{"compound": "MnZnSe2(11-20) slab", "space_group": "P3m1, no. 156", "system": "t_film = 6.1 Å", "method": "DFT-PBEsol", "ionization energy [eV]": 5.0}
{"compound": "wurtzite AlAs(11-20) slab", "system": "t_film = 16.2 Å", "method": "PBE0@PBE", "calculated E_g (direct) [eV]": 3.020, "experimental value": "bulk AlAs (F-43m): smallest direct gap = 3.13 eV (Γ point)"}
{"compound": "W2S2SeTe", "space_group": "P3m1", "system": "Nb substituting for W (next to 3 S and 3 Te), 1 in 8", "method": "rev-vdW-DF2", "ΔE_sub [eV]": -1.0}
{"compound": "In2GaAsP2", "space_group": "Cc, no. 9", "method": "PET-MAD-S 1.6 (machine-learned potential)", "enthalpy of formation [eV atom⁻¹]": -0.4}
{"compound": "AlGaP2", "space_group": "P-4m2, no. 115", "system": "v(Al)^{×} center, pure-element reservoirs, 32-atom supercell", "method": "DFT-PBEsol", "energy of formation [eV]": 5.0}
{"compound": "GeSi2N4", "space_group": "Pm, no. 6", "system": "v(N)^{×} center (site 2 of 8), pure-element reservoirs, 28-atom supercell", "method": "DFT-PBE", "energy of formation [eV]": 3.9}
{"compound": "CdZnNF", "space_group": "P3m1, no. 156", "method": "DFT-PBEsol", "calculated VBM–CBM gap [eV]": 0.0}
{"compound": "Sn4GeC3", "space_group": "P-43m, no. 215", "method": "PET-OMAD-S (machine-learned potential)", "Voigt–Reuss–Hill shear modulus [GPa]": 52.43, "aggregate Young's modulus Y (VRH) [GPa]": 133.8, "maximum phonon frequency at Γ (simulation cell) [1/cm]": 536.2, "energy relative to the composition-weighted average of SnGe and SnC in their F-43m forms [meV/atom]": 186.7}
{"compound": "Ga3PAs2", "space_group": "P3m1, no. 156", "method": "DFT-PBE", "unit-cell parameter a [angstrom]": 4.007, "c lattice constant [angstrom]": 9.800}
{"compound": "NaLiTaNbO6", "space_group": "R3, no. 146", "method": "SCAN", "average electron effective mass [m_0]": 1.28}
{"compound": "beta-Sn3N4(0001) slab", "system": "t_film = 8.6 Å", "method": "DFT (LDA)", "remark": "doubtful: the cell's symmetry or starting geometry may have kept it from a lower structure", "electron work function [eV]": 5.8}
{"compound": "Li4NH", "space_group": "I41/a", "method": "DFT-PBEsol", "V/N [Å³/atom]": 9, "experimental value": "volume = 9.79 Å³/atom (293 K, diffraction)"}
{"compound": "Pt2AuAg", "space_group": "C2/m", "method": "PET-OMAD-S (machine-learned potential)", "remark": "without LO-TO splitting", "highest optical phonon frequency at Γ [1/cm]": 195}
{"compound": "Hg2ZnTeS2", "space_group": "Cm, no. 8", "system": "Te(Zn)^{×} center, pure-element reservoirs, 30-atom supercell", "method": "DFT (LDA)", "remark": "doubtful: it includes the strain energy of another functional's geometry", "energy of formation [eV]": 2.8}
{"compound": "Mg2TiGeO6", "space_group": "R3, no. 146", "system": "Mg(Ge)^{×} center, 40-atom host supercell", "method": "DFT (LDA)", "total spin magnetic moment of the cell [Bohr magnetons]": 2, "max. atomic spin moment m_s [Bohr magnetons]": 0.272}
{"compound": "Ir2AlSi2", "space_group": "P-3m1, no. 164", "method": "DFT-PBEsol", "enthalpy of formation [eV atom⁻¹]": -0.6}